First-principles data

## orthorhombic SnIr2La5 [Fmmm, no. 69], Al-for-Sn substitution (Al_Sn), 1 in 4
GGA-PBEsol results
DOS within ~0.4 eV of EF: 0.954 states/eV per atom

## ThSi2-type YSi2 [I41/amd], Bi substituting for Si, 1 in 20
OFR2 results
remark: doubtful: it includes the strain energy of another functional's geometry
ΔE_sub: 1.62 eV

## trigonal Ca2BaP2 [P-3m1, no. 164]
PET-MAD-S 1.6 (machine-learned potential) results
shear modulus (VRH average): 24.65 GPa
VRH Young's modulus: 61.36 GPa
ν (Hill average): 0.244
aggregate compressional wave velocity VP: 4.925 km s⁻¹
transverse elastic wave velocity in the polycrystal: 2.864 km s⁻¹
Debye temperature from elastic wave velocities: 301.6 K

## β-cristobalite silica [I-42d, no. 122], Re-for-Si substitution (Re_Si), 1 in 16
DD-r²SCANH results
calculated ε(lowest unoccupied) − ε(highest occupied): 5.984 eV
cell spin magnetic moment: 1 μ_B
largest local magnetic moment (spin contribution): 0.574 μ_B

## tetragonal Ni2Rh2AsP [P4mm, no. 99], Ir-for-Rh substitution (Ir_Rh) (next to 1 P), 1 in 8
SCAN results
DOS within ~0.4 eV of EF: 0.209 states/eV per atom

## rhombohedral Ni3PtGeSi3 [R3, no. 146], neutral vacant Si site (Va_Si), 32-atom cell
r2SCAN meta-GGA results
DOS within ~0.4 eV of EF: 0.348 states/eV per atom

## tetragonal Al6CrHf [P4/mmm, no. 123]
r²SCAN+rVV10 results
DOS within ~0.4 eV of EF: 0.314 states/eV per atom
near-EF spin polarization: -22.75 %
largest local magnetic moment (spin contribution): 2.880 μ_B

## rhombohedral Mn2La3Sb3O14 [R-3m, no. 166], In-for-Mn substitution (In_Mn) (8-fold site), 1 in 4
GGA-PBEsol results
remark: doubtful: the moment doesn't fit the electron count, so bands are partly filled on this k-mesh
cell spin magnetic moment: 14.29 μ_B
largest local magnetic moment (spin contribution): 4.221 μ_B

## monoclinic Mg2C3 (magnesium sesquicarbide) [C2/m, no. 12], Li-for-Mg substitution (Li_Mg), 1 in 24
DFT-LDA results
remark: doubtful: it includes the strain energy of another functional's geometry
ΔE_sub: 0.83 eV

## trigonal Al6Ni3CoRu2 [P3m1, no. 156], neutral vacant Co site (Va_Co), 48-atom cell, from the pure elements
HSE06 hybrid DFT results
remark: doubtful: it includes the strain energy of another functional's geometry
formation energy: 0.94 eV

## monoclinic Al2In6P5Sb3 [Pm, no. 6], Cd-for-In substitution (Cd_In) (site 5 of 6), 1 in 12
HSE06 hybrid DFT results
ΔE_sub: 0.41 eV

## TaWRu6 [P4/mmm], neutral Ta-on-W antisite, 32-atom cell
r2SCAN meta-GGA results
DOS within ~0.4 eV of EF: 0.993 states/eV per atom

## rhombohedral NiPtFe2 [R-3m, no. 166], (10-10)-oriented surface, 5.3 Å film
GGA-PBEsol results
work function Φ: 4.79 eV

## TaRuSi [P21/m], (010) surface, 7.4 Å film
vdW-DF2 results
work function Φ: 4.83 eV

## tetragonal BiSr3S4 [I4/mmm, no. 139], (100)-oriented surface, 15.0 Å film
r²SCAN+SOC results
remark: doubtful: it includes the strain energy of another functional's geometry
γ_surf: 0.39 J/m^2

## TiTaMoAl [P4mm], Hf substituting for Ta, 1 in 8
BLYP results
remark: doubtful: it includes the strain energy of another functional's geometry
ΔE_sub: -0.10 eV

## rhombohedral Au6PdBa2Si [R-3m, no. 166], neutral Ba interstitial (Ba_i), 30-atom cell
HSE06 hybrid DFT results
DOS within ~0.4 eV of EF: 0.344 states/eV per atom

## AlY3Se2, film with its surfaces parallel to the (001) planes, about 13 Å thick (on the ordered crystal's own axes), with Lu for the outermost Y
HSE06 hybrid DFT results
DOS within ~0.2 eV of EF: 0.146 states/eV per atom

## cubic AlFeRuTi [F-43m, no. 216]
r2SCAN meta-GGA results
largest local magnetic moment (spin contribution): 1.497 μ_B

## tetragonal CsCl2 [I4/mmm, no. 139], (110)-oriented surface, 10.0 Å film
DFT-LDA results
remark: doubtful: it includes the strain energy of another functional's geometry
γ_surf: 0.12 J/m^2

## L21 SnPd2Ti, (110)-oriented surface, 9.0 Å film
TM results
work function Φ: 4.42 eV

## Hf2SSe3 [P2/m]
HSE06+D3(BJ) results
calculated largest Eg near the Fermi energy: 0.904 eV
calculated ε(lowest unoccupied) − ε(highest occupied): 0.904 eV
measured: Hf2SSe3 (alloy, P-3m1): band gap 1.35 eV (300 K, optical absorption edge)

## trigonal ZnLiNaTe2 [P3m1, no. 156]
MVS results
average electron effective mass: 0.20 m_0

## RhTiGe, film with its surfaces parallel to the (11-20) planes, about 9 Å thick (on the ordered crystal's own axes), with Co for the outermost Rh
GGA-PBEsol results
mean nearest-neighbour distance: 2.473 Å
thickness d from the bottommost to the topmost atom: 6.668 Å
minimum distance d_min from a substitution site to any atom in the rest of the slab: 2.412 Å